TaPd2Ni (P4/mmm), -2.4% biaxial strain in the (001) plane by PET-OMat-S (machine-learned potential) => cell volume per atom 14 Å³/atom
Sc4AsN3 (Pm-3m) by LDA (remark: doubtful: it includes the strain energy of another functional's geometry) => mixing enthalpy with respect to Fm$\bar{3}$m ScN and Fm$\bar{3}$m ScAs 498.9 meV atom⁻¹
MgZnO$_{2}$ (P$\bar{6}$m2, #187), ε$_{biax}$ = +2% in the (10$\bar{1}$0) plane by r²SCAN => elastic strain energy 4.448 meV atom⁻¹, avg. in-plane stress (+ = tension) 3.258 GPa
NbGa (Cmcm, #63), ε$_{biax}$ = -0.5% in the (010) plane by SevenNet-0 (machine-learned potential) => frequency of the lowest Γ-point optical mode (negative values denote imaginary frequencies) 54.22 1/cm
double perovskite Ba$_{2}$HoSbO$_{6}$ by MACE-MPA-0 (machine-learned potential) (remark: not the ground state; without LO-TO splitting) => highest Γ-point phonon frequency 718 1/cm
Ba$_{2}$ScO$_{3}$Cl (P4/nmm, #129) by BEEF-vdW => harmonic mean of the directional hole effective masses 2.193 mₑ
Cs$_{2}$AuI (Fm$\bar{3}$m, #225) by r²SCAN (remark: without LO-TO splitting) => highest Γ-point phonon frequency 68 1/cm
CaCdAsCl (R$\bar{3}$m, #166) by PET-OMAD-S+D3(BJ) (machine-learned potential) => elastic stiffness c44 32.31 GPa, Poisson's ratio (Hill) 0.286
Si$_{3}$GeS$_{6}$Se$_{2}$ (P1, #1) by r²SCAN => harmonic mean of the directional hole effective masses 1.661 mₑ
Hf4AgSnN2 (P-6m2) by GGA-PBEsol => frequency of the lowest Γ-point optical mode (negative values denote imaginary frequencies) 46.35 1/cm, basal-plane ρ$_{e}$-ph at room temperature 17.99 μΩ·cm, ρ$_{ph}$(300 K) along c 251.7 μΩ·cm, λ$_{e}$-ph 0.277, electronic MFP λ$_{e}$ (T = 300 K) 8.160 nm
RbBaSrO$_{6}$I (R3, #146) by evGW0@r2SCAN => calculated VBM–CBM gap 4.9 eV
NiRu$_{2}$Al$_{3}$ (P$\bar{3}$m1, #164) by r²SCAN => density ρ 7.435 g/cm3, nearest-neighbor distance averaged over all atoms 2.521 Å, a 4.165 Å, unit-cell parameter c 5.080 Å, mean Ru-site bond distance (CN = 8) 2.546 Å
ZnAg (P4/nmm, #129) by r²SCAN (remark: doubtful) => average Fermi velocity 11.82 10⁵ m/s
La$_{2}$O$_{3}$ (R$\bar{3}$c, #167) by PET-MAD-S 1.6 (machine-learned potential) => cell volume per atom 18 Å³/atom; vs experiment: La2O3 (Ia-3): volume 18.62 Å³/atom (diffraction)
Ga$_{2}$BAlN$_{3}$As (Pm, #6) by SevenNet-l3i5 (machine-learned potential) => frequency of the lowest Γ-point optical mode (negative values denote imaginary frequencies) 116.8 1/cm
AgAu$_{2}$InSb$_{2}$ (P$\bar{4}$m2, #115) by AM05 => cell volume per atom 23 Å³/atom
Ti$_{2}$SSe$_{3}$ (P$\bar{1}$, #2) by rVV10 (remark: without LO-TO splitting) => highest Γ-point phonon frequency 334 1/cm
MgMoF6 (R-3) by GGA-PBEsol => frequency of the lowest Γ-point optical mode (negative values denote imaginary frequencies) 13.25 1/cm
VCu$_{3}$ (Pm$\bar{3}$m, #221) by HSE => formation energy 0.1 eV per atom
LaTaO$_{4}$ (I4$_{1}$/a, #88), ε$_{biax}$ = +3.6% in the (001) plane by HSE06+BSE (remark: doubtful) => lowest direct exciton binding energy 0.836 eV, E$_{opt}$ (first bright exciton) 5.593 eV, 589 nm refractive index with excitonic contributions included 2.089
MgIn2Se4 (I-4) by LDA => calculated VBM–CBM gap 1.1 eV
LaCeIr$_{2}$Ga$_{6}$ (Amm2, #38), +2% (001) biaxial strain, out-of-plane dimension fixed by HSE => calculated VBM–CBM gap 0.0 eV
La4Y2O9 (P3m1) by GGA-PBEsol => formation energy -3.5 eV per atom
Na$_{2}$LaBiTe$_{2}$S$_{2}$ (P2/m, #10) by GGA-PBEsol => calculated VBM–CBM gap 1.6 eV